Calculations on ordered Al0.5Ga1.5O3 (space group R3, #146) (+2% equibiaxial strain in (0001)) with GGA-PBEsol yield a calculated minimum direct band gap of 3.058 eV. Experiment gives Al0.5Ga1.5O3 (alloy, monoclinic beta, C2/m) a band gap of 5.15 eV (film, XPS energy loss onset). Calculations on CaAg2Ge2 (space group I4/mmm, #139) (+1.5% equibiaxial strain in (001)) with r²SCAN yield an atomic volume of 20.7 Å³ per atom. In experiments on unstrained CaAg2Ge2 (I4/mmm), the volume is 20.49 Å³/atom (diffraction). With r²SCAN, we obtain for M'-type yttrium tantalate (shear strain of +3.6% between the [100] and [010] directions) a calculated energy band gap of 4.59 eV. In the lab, YTaO4 (P2/c) shows an optical gap of 5.1 eV (at an unstated temperature, from absorption and luminescence, on a powder). Calculations on Sr2NbN3 (space group C2/c, #15) with HSE03 yield a calculated energy band gap of 3.16 eV. Calculations on NbRu5Al4 (space group P4/mmm, #123) with MS-B86bl yield an atomic volume of 13.9 Å³ per atom. With HSE, we obtain for AuCu2Li (space group I-4m2, #119) a calculated energy band gap of 0.00 eV. With GGA-PBEsol, we obtain for Ta3N5 (space group Cmcm) an electron effective mass m* of 0.38 m₀. Calculations on magnesium nitride chloride (Mg2NCl) (space group R-3m, #166) with PET-OMat-S (machine-learned potential) (remark: without LO-TO splitting) yield a highest Γ-point phonon frequency of 460 cm⁻¹. Calculations on Cs2LiNF6 (space group Fm-3m, #225) with HSE yield an atomic volume of 15.3 Å³ per atom. Calculations on Ru9Pt (space group P-6m2, #187) (at 5 gigapascals) with GFN1-xTB (tight binding) yield an atomic volume of 14.2 Å³ per atom. Calculations on ordered CdSnSb1.5P0.5 (space group C2, #5) with PET-MAD-S 1.6 (machine-learned potential) yield a formation energy of -0.10 eV/atom. With HSE, we obtain for SbNO (space group I212121) (-3% uniaxial strain along [001]) a calculated energy band gap of 2.59 eV. Calculations on Nb2Ni (space group Fmmm, #69) (Fmmm-ordered) with r²SCAN yield an atomic volume of 15.4 Å³ per atom. Calculations on ordered Ta0.5Nb0.5Pd3 (space group P-6m2, #187) with BEEF-vdW yield an average DOS within approximately ±0.2 eV of the Fermi level of 0.531 states/eV per atom. With r2SCAN+D4, we obtain for C7H7BrO4 (space group P-1, #2) (remark: doubtful: it includes the strain energy of another functional's geometry) a formation energy of -0.54 eV/atom. Calculations on YIrSi3 (space group I4mm, #107) with optB88-vdW yield an average DOS within approximately ±0.2 eV of the Fermi level of 0.288 states/eV per atom. With r²SCAN, we obtain for lead(IV) oxide (PbO2) (space group I4_1/amd, #141) (+3% equibiaxial strain in (100)) a calculated energy band gap of 0.00 eV. As measured, unstrained PbO2 (β, P42/mnm) has an optical gap of 1.7 eV. Calculations on SrPbSCl2 (space group P2/m) with rVV10 yield an electron effective mass m* of 0.55 m₀. Calculations on In2BiS (space group P4/mmm, #123) with HISS yield a calculated energy band gap of 0.00 eV. With Vashishta (force field), we obtain for 36H-silicon carbide (space group P3m1, #156) (+1% biaxial strain in (0001), no Poisson relaxation) an E(ε) − E(0) of 3.411 meV atom⁻¹ and an average in-plane stress (σxx + σyy)/2 (tensile > 0) of 5.106 GPa. Calculations on Na9AsTe3 (space group Pm-3m) with GGA-PBEsol yield a theoretical density of 2.934 g cm⁻³, a mean NN distance of 2.980 angstrom, an a-axis length of 7.218 angstrom and an average distance from the As site to its 8 nearest neighbors of 2.851 angstrom. With HISS+SOC, we obtain for PdAu6Sn (space group I4/mmm, #139) an atomic volume of 17.4 Å³ per atom. Calculations on NbTaAl (space group P6_3/mmc, #194) with rVV10 yield an average DOS within approximately ±0.2 eV of the Fermi level of 0.705 states/eV per atom. Calculations on phosphorus pentabromide (PBr5) (space group P4/nmm, #129) with r2SCAN+D3(BJ) yield a theoretical density of 3.741 g cm⁻³, a mean NN distance of 2.259 angstrom, an a-axis length of 7.844 angstrom, a c-axis length of 6.211 angstrom and an average first-shell bond length around the Br site of 2.275 angstrom. Measurements on PBr5 (orthorhombic, Pbcm) find a density of 3.46 g/cm³ (293 K).